formula	symmetry	system	experimental value	functional	remark	result
Sc3VRu4	P4/mmm, #123	Zr substituting for Sc (14-fold site), 1 in 12	-	mBEEF	doubtful: it includes the strain energy of another functional's geometry	ΔE_sub -0.42 eV
wurtzite GaP	P63mc	Al substituting for Ga, 1 in 24	GaP (P63mc): band gap = 2.19 eV (nanostructure, film, 10 K, photoluminescence excitation)	hybrid DFT (HSE06)	-	calculated largest energy gap near the Fermi level 2.222 eV; calculated E_LUMO − E_HOMO 2.222 eV
Zn5SSe2Te2(100)	I-4m2, #119	8.2 Å film	-	DFT (LDA)	-	calculated Eg 1.60 eV
Au3CuSn4	P-3m1, #164	In substituting for Sn (site 1 of 4), 1 in 24	-	DFT (LDA)	-	DOS near EF (about ±0.4 eV) 0.355 states/eV per atom
NbCo4Pt	F-43m	neutral Pt vacancy, 24-atom cell, from the pure elements	-	r2SCAN+rVV10	doubtful: it includes the strain energy of another functional's geometry	defect formation energy 3.41 eV
V8Al	I4/mmm	(110) surface, 12.6 Å film	-	DFT (r2SCAN)	-	DOS near EF (about ±0.2 eV) 1.414 states/eV per atom
InTaO3(100)	C2/m, #12	9.5 Å film	-	HISS	-	calculated smallest valence-to-conduction band gap at the same k-point 1.647 eV
Hf2CoNi6	C2/m	(001) surface, 11.9 Å film	-	HISS	doubtful	work function 4.67 eV